Formula  Symmetry  System  Functional  Volume [Å³ per atom]  measured
Mg2CaBN3  P6_3/mmc, no. 194  -1.5% equibiaxial strain in (0001)  DFT (r2SCAN)  14.0  -
La2Ni3Ge  P-6m2, no. 187  -0.5% equibiaxial strain in (0001)  MACE-MPA-0 (machine-learned potential)  20.3  -
CdSnPAs  I2_12_12_1, no. 24  -  hybrid DFT (HSE06)  26.9  -
AgAlSe2  P-4m2, no. 115  -  PET-MAD-S 1.6 (machine-learned potential)  24.5  AgAlSe2 (I-42d): volume = 23.83 Å³/atom (diffraction)